DFT results

SrPbAsI (Pmm2) by PBE+D3+SOC (remark: doubtful: it includes the strain energy of another functional's geometry) => heat of formation -0.82 eV per atom
ordered Hg0.375Zn0.625Se (Pm), (001) in-plane biaxial strain of +2% by PBE => mean atomic volume 26.8 Å3/atom
rock-salt SrTe, (001) in-plane biaxial strain of +0.8% by PBEsol+SOC => computed band gap 1.32 eV [measured: unstrained SrTe (Fm-3m): smallest direct gap = 3.6 eV (optical spectroscopy)]
ordered AlTe0.5Se0.25S0.25 (P3m1) by SevenNet-0+D3(BJ) (machine-learned potential) => mean atomic volume 26.1 Å3/atom
RuNi3Ge2Si2 (Pm), (001) in-plane biaxial strain of -3% by PBE => near-Fermi-level density of states (DOS, window half-width ≈ 0.2 eV) 0.266 states/eV per atom, E_strained − E_unstrained 20.91 meV per atom, mean biaxial stress (tension positive) -8.508 GPa
intermetallic Be2Cr (Fd-3m), at 9 GPa by PBEsol => mean atomic volume 8.3 Å3/atom
ordered SnS0.25Se0.25Te0.5 (P2/m) by r²SCAN (remark: doubtful: it includes the strain energy of another functional's geometry) => heat of formation -0.31 eV per atom
copper vanadium oxide (Cu2V2O7) (C2/m), +3.38% [100]/[010] shear strain by PBE => computed band gap 0.59 eV [measured: unstrained Cu2V2O7 (phase not stated): band gap = 2.2 eV (sonication-assisted sol-gel sample)]
MgGeN2 (R3m) by PET-OMAD-S (machine-learned potential) => lowest zone-centre optic mode frequency (negative when imaginary) 124.5 cm^-1
CaCN2 (R-3m), uniaxially strained by +2.4% along [11-20] by PBEsol => electron effective mass 0.62 m₀
BaPb (Cmcm) by LDA (remark: doubtful) => average Fermi velocity 3.813 10⁵ m/s
K2B2VO6 (R-3m) by PBE+U => magnetic moment per atom 0.09 Bohr magnetons per atom
Y2GeO5 (C2/c), +1.6% biaxial strain in the (001) plane, other dimensions held by PBE (remark: doubtful) => harmonic mean of the directional hole effective masses 2.071 m₀
strontium hafnium tin oxide (Sr2HfSnO6) (P4/mmm), at 2 GPa by r²SCAN => electron effective mass 0.34 m₀
intermetallic TiMo (R-3m), at 1.5 GPa by PBE => near-Fermi-level density of states (DOS, window half-width ≈ 0.2 eV) 1.254 states/eV per atom, average Fermi velocity 4.134 10⁵ m/s
Cr3ZrCN3 (P3m1) by PBE => near-Fermi-level density of states (DOS, window half-width ≈ 0.2 eV) 0.628 states/eV per atom, spin polarisation of the electronic states near the Fermi level -18.01 %, maximum site-projected spin moment 0.400 μ_B
calcium tin niobium oxide (Ca3SnNb2O9) (P-3m1) by SevenNet-l3i5 (machine-learned potential) (remark: without LO-TO splitting) => highest phonon wavenumber at q = 0 (without LO–TO splitting) 783 cm^-1
sodium gadolinium oxide (NaGdO2) (I41/amd), (001) in-plane biaxial strain of +3%, no out-of-plane cell relaxation by PBE => average nearest-neighbor distance 2.356 Å, d_min(O–first shell) 2.331 Å, first-shell O bond distance (max.) 2.431 Å
Pt2Co2GeSi3 (Pm) by PBEsol => near-Fermi-level density of states (DOS, window half-width ≈ 0.2 eV) 0.219 states/eV per atom
W5GeSi2 (Ima2), (100) in-plane biaxial strain of -1.2% by PBEsol => mean atomic volume 14.3 Å3/atom
Al3B5N8 (Imm2), at 1.5 GPa by MACE-MPA-0+D3(BJ) (machine-learned potential) => mean atomic volume 8.9 Å3/atom
Zr3Ge3N8 (R-3m) by SevenNet-0 (machine-learned potential) => mean atomic volume 12.1 Å3/atom
PtFe4O5 (P2/m) by PBE+U => magnetic moment per atom 0.40 Bohr magnetons per atom
Co2NiSi6 (Cmmm) by r²SCAN (remark: doubtful: it includes the strain energy of another functional's geometry) => total energy with respect to the I4/mmm-ordered phase -3.320 meV per atom
KFeSSe (Cc), (001) in-plane biaxial strain of +1.2% by MACE-MPA-0 (machine-learned potential) (remark: not the ground state) => mean atomic volume 25.7 Å3/atom
Eu2SrIrO6 (Fm-3m) by PBEsol => calculated density 7.732 g cm⁻³, average nearest-neighbor distance 2.159 Å, a 8.358 Å, average of the 12 shortest interatomic distances from the Eu site 2.960 Å
Hf2Nb3N5 (R-3m), at 20 GPa by r²SCAN => mean atomic volume 10.5 Å3/atom
barium manganese antimonide (BaMnSb2) (I4/mmm), ε = +1.5% along [110], all other strain components zero by PBE => magnetic moment per atom 0.00 Bohr magnetons per atom
hafnium selenide (HfSe2), 2D slab by PBE => a 3.773 Å, average nearest-neighbor distance 2.689 Å, vertical distance between the top and bottom atoms 3.151 Å
MoP (P-6m2), -2% biaxial strain in the (0001) plane by PBEsol => ε_zz (z normal to the (0001) plane) 1.367 %
MnCoPdPt (Pmm2) by MACE-MPA-0 (machine-learned potential) (remark: not the ground state; without LO-TO splitting) => highest phonon wavenumber at q = 0 (without LO–TO splitting) 199 cm^-1
lithium bismuth telluride (Li3BiTe4) (I-42m) by PET-OMAD-S (machine-learned potential) (remark: without LO-TO splitting) => highest phonon wavenumber at q = 0 (without LO–TO splitting) 374 cm^-1